rock-salt tin telluride (space group #225) | PBE0 | isotropic shear modulus 30.1 GPa | isotropic Young's modulus 73.4 GPa | isotropic Poisson's ratio 0.219 | elastic constant C11 126 GPa | elastic constant C12 2.2 GPa | elastic constant C13 2.2 GPa; vs experiment: shear modulus = 20.8 GPa (isotropic average of measured elastic constants), Young's modulus = 51.2 GPa (ultrasonic pulse echo), Poisson's ratio = 0.3 (ultrasonic pulse echo), C11 = 112.5 GPa (298 K), C12 = 7.5 GPa (298 K)
sphalerite-type cadmium selenide | r2SCAN+D3 | isotropic shear modulus 14.8 GPa | isotropic Young's modulus 40.7 GPa | isotropic Poisson's ratio 0.374 | elastic constant C11 64.6 GPa | elastic constant C12 48.4 GPa | elastic constant C13 48.4 GPa; vs experiment: CdSe (F-43m): Young's modulus = 53 GPa (film, on GaSb (211)B substrate, nanoindentation); CdSe (P63mc): shear modulus = 15 GPa (polycrystal, 298 K), Poisson's ratio = 0.37